First-principles data

CdHg<sub>2</sub>MgTe<sub>4</sub> (cadmium mercury magnesium telluride) in I-4, No. 82 was studied in CAM-B3LYP, where its calculated band gap equals 3.38 eV.

When SnS0.75Se0.25 (alloy, orthorhombic, Pnma) is measured, the smallest direct gap is 1.2 eV (film, UV-Vis transmission). Sn<sub>4</sub>S<sub>3</sub>Se in P4/mmm, No. 123 (in the unit cell of Pb<sub>4</sub>S<sub>3</sub>Se) was studied in HSE06, where its calculated band gap equals 0.00 eV.

NbIrPb in F-43m was studied in PBEsol (remark: without LO-TO splitting), where its highest zone-center phonon equals 182 cm⁻¹.

Within HISS, Mo<sub>2</sub>Cu intermetallic in I4/mmm, No. 139 (in the unit cell of Mo<sub>2</sub>Al) is found to have a calculated band gap of 0.00 eV.

Within PET-OMAD-S (machine-learned potential), Sr<sub>2</sub>AuP (strontium gold phosphide) in R3m, No. 160 is found to have a volume of 30.3 Å³ per atom.

LaYCo intermetallic in Immm, No. 71 was studied in PBEsol (remark: without LO-TO splitting), where its highest zone-center phonon equals 187 cm⁻¹.

Zr<sub>3</sub>Te<sub>2</sub> (zirconium telluride) in I4/mmm, No. 139 was studied in optPBE-vdW, where its elastic constant C33 equals 34.66 GPa, its elastic constant C44 equals 17.32 GPa and its Poisson's ratio (Hill average) equals 0.213.

Within r²SCAN, InTaO<sub>4</sub> (indium tantalum oxide) in Cmmm, No. 65 (uniaxial strain ε = -1% along [100]) is found to have a longest distance from Ta to its first shell of neighbours of 2.026 Å and a mean transverse strain of 0.172 %.

Y<sub>2</sub>Ir<sub>2</sub>In intermetallic in Immm, No. 71 (-1.5% (100) biaxial strain) was studied in PBEsol, where its density of states within about 0.2 eV of the Fermi level equals 0.669 states/eV per atom, its energy relative to the unstrained cell equals 4.937 meV/atom and its mean in-plane stress, positive in tension equals -2.608 GPa.

Within TASK, Cd<sub>3</sub>ZnTeS<sub>3</sub> in Pmm2, No. 25 is found to have an electron effective mass of 0.19 electron masses.

MgV<sub>3</sub>N (magnesium vanadium nitride) in Pm-3m, No. 221 was studied in HSE06 (remark: doubtful: it includes the strain energy of another functional's geometry), where its formation energy equals -0.33 eV per atom.

Y<sub>4</sub>Ge<sub>2</sub>Br<sub>3</sub>Cl in Cm, No. 8 was studied in r2SCAN0, where its calculated smallest direct gap equals 1.303 eV.

Within HSEsol, Ba<sub>2</sub>Mg<sub>3</sub>Al intermetallic in R-3m, No. 166 is found to have a calculated band gap of 0.00 eV.

Within r²SCAN, LaSeCl in Pnma, No. 62 (remark: without LO-TO splitting) is found to have a highest zone-center phonon of 234 cm⁻¹.

Au<sub>2</sub>HgPbTe<sub>4</sub> (gold mercury lead telluride) in I-42m, No. 121 (in the unit cell of Au<sub>2</sub>HgGeTe<sub>4</sub>) was studied in MACE-MPA-0 (machine-learned potential) (remark: without LO-TO splitting), where its highest zone-center phonon equals 150 cm⁻¹.

Within PBEsol, HfPtNiIn intermetallic in F-43m, No. 216 is found to have an elastic constant C44 of 75.04 GPa and a Poisson's ratio (Hill average) of 0.396.